DFT results

Crystal, Symmetry, System, Functional, Remark, Result, expt.
L12 MnNi3, -, "point defect Al(Mn), 1 out of 8", GGA-PBEsol, -, mean density of states in a window of roughly ±0.4 eV centred on EF 1.010 states/eV per atom; degree of spin polarisation around EF 10.98 %; total magnetic moment per cell 32.4 μ_B; largest single-site spin moment (m_max) 3.088 μ_B, -
rhombohedral BiAgAsCl, R3m, "nanosheet, number of layers: 1", HSE06@PBE, doubtful, IP 4.40 eV, -
rhombohedral Tl3AsSe3, R3m, "(11-20) facet, film thickness 14.6 Å", revPBE, -, conduction band minimum below the vacuum level 3.41 eV, -
delafossite InAgO2, -, -, GGA-PBEsol, -, volume per atom 14.7 Å³ per atom, volume = 14.63 Å³/atom (diffraction)